Calculated properties

We ran AM05 on CrB-type niobium monoboride (-0.8% (001) biaxial strain) and found that its calculated band gap is 0.00 eV. As measured, unstrained NbB (Cmcm) has a band gap of 0 eV (a metal, no gap). When Y<sub>3</sub>AsTe<sub>2</sub> [P-3m1, #164] (+1.5% (0001) biaxial strain) is calculated with HSE06 hybrid DFT, the calculated band gap is 0.00 eV. When Pb5SSe2Te2 [R-3m] is calculated with GW (G0W0@r2SCAN), the calculated band gap is 0.83 eV. When Rb<sub>2</sub>NaKSe<sub>2</sub> [P4mm, #99] is calculated with HSE06 hybrid DFT, the calculated band gap is 2.21 eV.